Simulation summary

| Formula | Symmetry | Case | Method | Volume per atom [Å³ per atom] | experiment |
|---|---|---|---|---|---|
| HfZr2TiS8 | Pmm2, no. 25 | - | GGA-PBEsol | 18.8 | - |
| KAgO | I4/mmm, no. 139 | - | GGA-PBEsol | 21.6 | volume = 22.40 Å³/atom (diffraction) |
| Sn5S4Se | Immm, no. 71 | (001)-plane biaxial strain: +2% | GGA-PBE | 26.2 | - |
| AlZn | P-6m2, no. 187 | - | GGA-PBEsol | 15.5 | - |
| ZrNb2N3 | Immm, no. 71 | - | MACE-MPA-0 (machine-learned potential) | 11.5 | - |
| HfTi4N5 | I4/m, no. 87 | - | GGA-PBE | 10.1 | - |
| HfNb7C2N6 | Pmm2, no. 25 | - | r²SCAN | 11.0 | - |
| Si4CSn3 | Pm, no. 6 | at 1 gigapascals | r²SCAN+rVV10 | 21.6 | - |
| LiHg | P-6m2, no. 187 | - | PBE+D3(BJ) | 19.1 | LiHg (Pm-3m): volume = 17.76 Å³/atom (diffraction) |
| TiMoRu3Co3 | P4mm, no. 99 | at 6 gigapascals | PET-MAD-S 1.6 (machine-learned potential) | 12.4 | - |
| TaTi3Si4 | Pmmm, no. 47 | - | PET-MAD-S 1.6 (machine-learned potential) | 14.8 | - |
| SiO2 | P6322, no. 182 | - | MACE-MPA-0 (machine-learned potential) | 16.3 | SiO2 (P3121): volume = 12.56 Å³/atom (diffraction) |
| CdI2-type HfSe2 | - | (0001)-plane biaxial strain: -4.5% | MACE-MPA-0+D3(BJ) (machine-learned potential) | 22.2 | - |
| KLuAlTaO6 | P4mm, no. 99 | - | GGA-PBE | 12.0 | - |
| NaO | Immm | -2.4% biaxial strain in the (010) plane | GGA-PBE | 13.2 | unstrained NaO (P-62m): volume = 12.48 Å³/atom (diffraction) |
| InAgBr2 | R3m, no. 160 | at 2 gigapascals | GGA-PBEsol | 30.0 | - |